crystal, space group, case, functional, remark, result, measured
K2YO6I, Fm-3m, -, MACE-MPA-0 (machine-learned potential), -, ΔEf -1.9 eV atom⁻¹, -
monoclinic V2W2S5Te3, Pm, "neutral sulfur on the tungsten site (3-fold site), supercell size: 24 atoms", LDA, -, electronic DOS in a window of about ±0.4 eV centered on the Fermi energy 0.386 states/eV per atom, -
orthorhombic W2MoVO8 (tungsten molybdenum vanadium oxide), Cmm2, "(010) face, 3.4-Å-thick slab", r²SCAN, doubtful, magnetization M 0.1 μB/atom, -
rhombohedral Y2Ga3Al3 intermetallic, R-3m, "(0001) face, 9.3-Å-thick slab", r²SCAN, -, specific surface energy 1.1 J m-2, -
Zr2Ti2CrN5, I4/mmm, -, r²SCAN+rVV10, -, electronic DOS in a window of about ±0.2 eV centered on the Fermi energy 0.391 states/eV per atom; spin polarization around the Fermi energy 7.63 %; maximum spin magnetic moment on a single atom 2.748 μ_B, -
SiO2, I-42d, -, SCAN0, -, calculated width of the largest electronic gap close to EF 8.772 eV; calculated energy gap between occupied and unoccupied states 8.772 eV, SiO2 (phase not stated): band gap 8.8 eV (approximate value)
monoclinic CoNi4Si10 (cobalt nickel silicide), C2/m, "substitutional germanium on the silicon site (site 1 of 5), on 1 of 30 sublattice sites", HSE06, -, electronic DOS in a window of about ±0.4 eV centered on the Fermi energy 0.167 states/eV per atom, -
tetragonal Hf4FeGa intermetallic, P4/mcc, "substitutional aluminum on the gallium site, on 1 of 4 sublattice sites", r²SCAN+rVV10, -, electronic DOS in a window of about ±0.4 eV centered on the Fermi energy 0.956 states/eV per atom, -
tetragonal Ta2Ge (tantalum germanide), I4/mcm, "(101) face, 8.0-Å-thick slab", r²SCAN+D3(BJ), -, work function Φ 4.0 eV, -
cubic HfMoFe4 intermetallic, F-43m, -, optB88-vdW, -, electronic DOS in a window of about ±0.4 eV centered on the Fermi energy 1.497 states/eV per atom; spin polarization around the Fermi energy 0.36 %; maximum spin magnetic moment on a single atom 1.614 μ_B, -
orthorhombic CuPS(010) surface, Pnma, 8.8-Å-thick slab, MS-PBEl, doubtful: it includes the strain energy of another functional's geometry, specific surface energy 0.4 J m-2, -
SrTiIr, P4/nmm, -, PBEsol, -, electronic DOS in a window of about ±0.2 eV centered on the Fermi energy 1.105 states/eV per atom, -
Ru2CuAl3, Pmma, -, MS1, doubtful: it includes the strain energy of another functional's geometry, ΔEf -0.6 eV atom⁻¹, -
MnPd3Al4, P4/mmm, "(110) surface, 8.4 Å film", HSE06, -, magnetization M 0.5 μB/atom, -
hexagonal BiHf4AsP2, P-6m2, "substitutional titanium on the hafnium site (3-fold site), on 1 of 16 sublattice sites", PBEsol, -, electronic DOS in a window of about ±0.4 eV centered on the Fermi energy 0.300 states/eV per atom, -
monoclinic HfZrTi2S8 (hafnium zirconium titanium sulfide), C2/m, -, HSE06+D3, -, average spacing between neighboring layers 5.917 angstrom, -
monoclinic RhNi3Ge4 (rhodium nickel germanide), Pm, "neutral germanium vacancy (site 1 of 4), supercell size: 32 atoms", PBEsol, -, electronic DOS in a window of about ±0.4 eV centered on the Fermi energy 0.412 states/eV per atom, -
rhombohedral Hf2Ti3Al2C3 (hafnium titanium aluminum carbide), R-3m, -, r²SCAN, -, cell parameter a 3.159 angstrom; unit-cell edge length c 49.43 angstrom, -
beta-TaNO, P2_1/c, "substitutional antimony on the nitrogen site, on 1 of 16 sublattice sites", r²SCAN+SOC, -, calculated width of the largest electronic gap close to EF 0.879 eV; calculated energy gap between occupied and unoccupied states 0.879 eV, "undoped TaNO (P21/c): band gap 2.4 eV (powder, diffuse reflectance)"
Nb5Mo4Cu, P4/mmm, "(110) surface, 9.1 Å film", PBEsol, -, work function Φ 4.6 eV, -
rhombohedral Ba3Cu3Si2 (barium copper silicide), R-3m, "neutral barium vacancy (14-fold site), supercell size: 32 atoms", HISS, -, electronic DOS in a window of about ±0.4 eV centered on the Fermi energy 0.280 states/eV per atom, -
monoclinic SnCdAsSb, Cc, -, PBEsol+D3(BJ), doubtful: it includes the strain energy of another functional's geometry, ΔEf 0.0 eV atom⁻¹, -
LaNi2Si2, P4/nmm, "(100) surface, 6.1 Å film", HSE06, -, electronic DOS in a window of about ±0.2 eV centered on the Fermi energy 0.436 states/eV per atom, -
trigonal CdNa2STe(11-20) surface, P3m1, 11.4-Å-thick slab, PBEsol, -, VBM depth below vacuum 4.7 eV, -